Calculated properties

Pt-Ni-Al compound PtNiAl3 in P3m1, +1.6% uniaxial strain along [1-100] | DFT (PBE) | density of states within about 0.2 eV of the Fermi level: 0.219 states/eV per atom | energy relative to the unstrained cell: 2.057 meV/atom | uniaxial stress, positive in tension: 2.734 GPa
SiGe5N8 in Pm, +1.6% biaxial strain in the (001) plane | rSCAN | theoretical smallest direct gap: 2.899 eV
strontium calcium zirconium oxide (SrCaZr2O6) in P4/mmm | DFT (PBEsol) | volume: 13.9 Å³/atom
rock-salt zirconium carbide in Fm-3m | PET-MAD-S 1.6 (machine-learned potential) (remark: without LO-TO splitting) | highest zone-center phonon frequency: 395 cm-1; vs expt.: zone-centre TO phonon 13 THz (zone-centre optical mode, TO and LO not distinguished)
CuPt-type Ga2AsSb | DFT (LDA) | mean distance to the nearest neighbour: 2.487 Å | lattice constant a: 4.133 Å | lattice constant c: 20.26 Å | mean distance from the Ga site to its 4 nearest neighbours: 2.533 Å
Y2GeSiO7 in Cm | PBEsol0 | theoretical smallest direct gap: 6.751 eV
tantalum niobium carbide (Ta2Nb3C5) in Immm, +0.75% uniaxial strain along [100] | revPBE | density of states within about 0.2 eV of the Fermi level: 0.354 states/eV per atom | energy relative to the unstrained cell: 1.025 meV/atom | uniaxial stress, positive in tension: 3.605 GPa
Fe4N in R-3m | MACE-MPA-0 (machine-learned potential) | energy relative to the P-43m structure: -47.08 meV/atom
L10 MnNi in P4/mmm, at 6 GPa | DFT (PBE) (remark: doubtful: the run may have ended in a false, metastable or unconverged electronic or spin state) | density of states within about 0.4 eV of the Fermi level: 0.915 states/eV per atom | largest spin moment on one atom: 2.882 μB
wurtzite gallium phosphide | GFN1-xTB (tight binding) | volume: 22.5 Å³/atom; vs expt.: GaP (F-43m): volume 20.24 Å³/atom (diffraction)
2H-SiGe, at 2 GPa | DFT (PBEsol) | theoretical band gap: 0.31 eV; vs expt.: Si0.5Ge0.5 (alloy, amorphous): optical gap 1.45 eV (film, hydrogenated a-Si,Ge:H, about 50 at.% Ge, glow discharge, Tauc plot)
InBN2 in P-6m2 | rev-vdW-DF2 (remark: without LO-TO splitting) | highest zone-center phonon frequency: 900 cm-1
Y3TaO7 in Cmme | AM05 (remark: doubtful: it includes the strain energy of another functional's geometry) | energy relative to the C2221 structure: 246.8 meV/atom
Ga4TeSeS2 in P3m1, -2% biaxial strain in the (0001) plane | PBE0 | theoretical band gap: 1.60 eV
C14 HfFe2 in P63/mmc | RPBE | density of states within about 0.4 eV of the Fermi level: 0.736 states/eV per atom | spin polarisation near the Fermi level: -6.02 % | largest spin moment on one atom: 1.951 μB
scandium indium gallium oxide (ScInGa2O6) in R3 | DFT (PBE) | theoretical band gap: 2.81 eV